First-principles data

1. NbW4Mo (C2/m): r2SCAN ΘD (elastic) 391.3 K
2. SiO2 (Fd-3m): r2SCAN atomic volume 17 Å3/atom; vs experiment: volume 15.04 Å³/atom (diffraction)
3. Hf2PtS2Se4 (Cm), -1% uniaxial strain along [001]: r2SCAN+D3(BJ) (remark: doubtful) hole effective mass mh* harmonically averaged over directions 0.422 m₀
4. MgHg2Be2Se5 (I-4m2): PBEsol calculated energy gap 0.7 eV
5. TlInB2O6 (R-3): r2SCAN atomic volume 11 Å3/atom
6. Sr2CoH5 (I4mm): LDA formation enthalpy -0.7 eV/atom
7. lacunar spinel V4GaS8 (F-43m), -1.5% biaxial strain in the (001) plane: r2SCAN atomic volume 17 Å3/atom; vs experiment: unstrained V4GaS8 (F-43m): volume 17.34 Å³/atom (diffraction)
8. BaSr2CaS4 (Cmmm), -2% biaxial strain in the (001) plane: TPSS (remark: doubtful) CBM effective mass 0.42 m₀
9. Rb2BaZn2S4 (P-1), P-1 order with 50% unlike pairs: r2SCAN ρ 3.719 g/cm³, average nearest-neighbor distance 2.594 Å, length of lattice vector a 7.870 Å, unit-cell parameter b 8.104 Å, unit cell dimension c 8.737 Å
10. Mg2Pb3Se3S2 (Imm2), +0.75% uniaxial strain along [100]: LDA calculated Eg (direct) 0.951 eV
11. CoFeAs (P4/nmm): PBEsol+DMFT calculated energy gap 0.0 eV
12. AgNi2AlTe4 (I-42m), on the lattice of AgZn2AlTe4: PBEsol+DMFT long-time d-shell moment in the paramagnet (maximum over sites) 0.365 μ_B, largest equal-time local magnetic moment of any d shell 1.055 μ_B, quasiparticle mass renormalisation 1.720
13. Ba5Bi2OS (P4/mmm): TASK hole effective mass mh* harmonically averaged over directions 0.331 m₀
14. Mn3Si (Pm-3m), on the lattice of Mn3Ge: PBEsol ΘD (elastic) 451.5 K
15. ordered Ta0.5Nb0.5C (P-3m1), at 16 GPa: rSCAN (remark: doubtful) average DOS within approximately ±0.2 eV of the Fermi level 0.438 states/eV per atom
16. Zn3Sb2 (C2/m): OFR2 (remark: doubtful: it includes the strain energy of another functional's geometry) formation enthalpy 0.0 eV/atom; vs experiment: Zn3Sb2 (phase not stated): formation enthalpy -30.5 kJ/mol (298 K)
17. AuAgBr5 (C2/m): r2SCAN+D3(BJ) atomic volume 32 Å3/atom
18. TiTaCo2Al4 (Pmm2), +1.5% biaxial strain in the (010) plane, other dimensions held: r2SCAN average nearest-neighbor distance 2.528 Å, shortest Al nearest-neighbour distance 2.443 Å, longest Al–neighbour distance in the first coordination sphere 3.026 Å
19. Ge8Bi2AsP3 (Pm), on the lattice of Sn8Bi2AsP3: HSE06 average DOS within approximately ±0.4 eV of the Fermi level 0.287 states/eV per atom
20. Pb2Zn3STe4 (R3m): LDA (remark: doubtful: it includes the strain energy of another functional's geometry) formation enthalpy -0.2 eV/atom
21. Cu3Ag (Pmmn): PBEsol ΘD (elastic) 290.8 K
22. Rh7Au2 (P-31m): SevenNet-l3i5 (machine-learned potential) softest optical mode frequency at q = 0 (negative if unstable) 43.20 cm-1
23. BaNiCu2 (R3m), +2% biaxial strain in the (0001) plane: r2SCAN strain perpendicular to the (0001) plane -0.787 %
24. ordered Ta0.5Nb0.5Co2 (P-3m1), P-3m1 order with 38% unlike pairs: r2SCAN formation enthalpy -0.1 eV/atom